First-principles data

AlRu3 in #225, at 12 GPa | LAK | magnetic moment per atom 0.67 μ_B/atom
ferrite (Fe), +1% biaxial strain in the (001) plane | PBEsol | magnetic moment per atom 2.19 μ_B/atom [observed: unstrained Fe (bcc, Im-3m): saturation moment per atom = 2.2 μB]
Fe4RbBaAs4 in #65, spins alternating (001) planes | r2SCAN | magnetic moment per atom 0.00 μ_B/atom
NaFeNb2O6 in P4/mmm, at 10 GPa | LDA+U | magnetic moment per atom 0.37 μ_B/atom